DFT results

* Tl2CoCrF7 (space group Imma): PBE+U V/N 16.3 Å³ per atom
* tetragonal Ni2O6W (space group P42/mnm): PBE+U V/N 10.7 Å³ per atom
* monoclinic SSe8TeZn10 (space group Cm), -2% biaxial strain in the (001) plane: PBE+D3(BJ) V/N 22.3 Å³ per atom
* Ga4P3F3 (space group C2): PET-MAD-S 1.6 (machine-learned potential) V/N 17.0 Å³ per atom
* NaBiS2 (space group P4/mmm): SevenNet-l3i5 (machine-learned potential) V/N 23.3 Å³ per atom
* Heusler GeNi2Zn, at 1.5 GPa: GGA-PBEsol V/N 11.6 Å³ per atom
* Li2AuGa (space group F-43m): GGA-PBEsol V/N 14.6 Å³ per atom [experimental value: volume = 14.81 Å³/atom (diffraction)]
* tetragonal HfO6Pb2Ti (space group P4/mmm), at 5 GPa: MACE-MPA-0 (machine-learned potential) V/N 13.1 Å³ per atom
* D022 niobium trialuminide (space group I4/mmm): GGA-PBEsol V/N 15.7 Å³ per atom
* cubic cadmium selenide (space group F-43m): GGA-PBEsol V/N 28.2 Å³ per atom [experimental value: CdSe (P63mc): volume = 28.05 Å³/atom (diffraction)]
* α-silicon nitride, at 3 GPa: PET-MAD-S 1.6 (machine-learned potential) V/N 10.3 Å³ per atom [experimental value: Si3N4 (P31c) at ambient pressure: volume = 10.49 Å³/atom (diffraction)]
* HgCdS2 (space group P63mc): Stillinger-Weber (force field) V/N 25.0 Å³ per atom
* tetragonal niobium dioxide (space group I41/amd), +0.5% uniaxial strain along [110]: GGA-PBEsol V/N 11.6 Å³ per atom [experimental value: unstrained NbO2 (I41/a): volume = 11.69 Å³/atom (diffraction)]
* monoclinic Al2Ga3InN6 (space group Cm), +0.75% biaxial strain in the (001) plane: SevenNet-0 (machine-learned potential) V/N 12.1 Å³ per atom
* trigonal Ge2S5SbSc (space group P3m1): rev-vdW-DF2 V/N 21.4 Å³ per atom
* hexagonal O2RbSc (space group P63/mmc), -3% biaxial strain in the (0001) plane: PET-MAD-S 1.6 (machine-learned potential) V/N 13.9 Å³ per atom [experimental value: unstrained O2RbSc (P63/mmc): volume = 14.63 Å³/atom (diffraction)]